DFT results

GGA-PBEsol gives rhombohedral perovskite lanthanum aluminate (under biaxial strain of +0.5% in the (0001) plane) a calculated band gap Eg of 3.99 eV. In the lab, unstrained LaAlO3 (R-3c) shows a band gap of 5.6 eV (single crystal, optical measurement).
PBE0 predicts that wurtzite AlN (P63mc) has a calculated band gap Eg of 6.28 eV. In the lab, it shows a band gap of 6.2 eV (2H, 300 K).
HSE06@PBE gives Zn2STe (P3m1) (under biaxial strain of +1% in the (0001) plane) a calculated band gap Eg of 1.09 eV. Measurements on unstrained ZnS0.5Te0.5 (alloy) find a band gap of 2.36 eV.
GGA-PBE predicts that NbMoN2 (Imm2) (in the WMoN2 lattice) has a calculated band gap Eg of 0.00 eV.
GW (G₀W₀@PBE) predicts that Al2PSb (P-4m2) (under uniaxial strain of +2% in the [100] direction, other dimensions fixed) has a calculated band gap Eg of 1.12 eV.
HSE predicts that zinc-blende CdTe (F-43m) (+2.25% biaxial strain in the (111) plane) has a calculated band gap Eg of 1.20 eV. In experiments on unstrained CdTe (zinc blende, F-43m), the band gap is 1.5 eV.
RPBE gives IrPtAl2 (P4/mmm) a calculated band gap Eg of 0.00 eV.
r²SCAN predicts that villiaumite (sodium fluoride) has a calculated band gap Eg of 7.19 eV. In experiments on it, the band gap is 11.5 eV.
PBE+D3 gives Lu (P63/mmc) (at 1.5 GPa) a calculated band gap Eg of 0.00 eV. Experiment gives Lu (P63/mmc) at ambient pressure a band gap of 0 eV (a metal, no gap).
HSE gives TiSiC2 (P-4m2) a calculated band gap Eg of 1.64 eV.
LDA gives Ta2MoN3 (P-6m2) (in the W2MoN3 lattice) a calculated band gap Eg of 0.00 eV.
LDA gives TiAlN2 (I-42d) a calculated band gap Eg of 0.00 eV.
r²SCAN gives Ca3Pb (Pm-3m) a calculated band gap Eg of 0.00 eV.
WC predicts that PbHg2 (P6/mmm) has a calculated band gap Eg of 0.00 eV.
HSE gives FeAs2 (Pnnm) a calculated band gap Eg of 1.28 eV. As measured, FeAs2 (Pnnm) has a band gap of 0.2 eV (marcasite, single crystal, electrical resistivity).
PBE0@PBE gives Li3Sb (lithium antimonide) (Fm-3m) (under 4.5 GPa) a calculated band gap Eg of 1.90 eV. Experimentally, Li3Sb (β, Fm-3m) at ambient pressure has a band gap of 1.25 eV.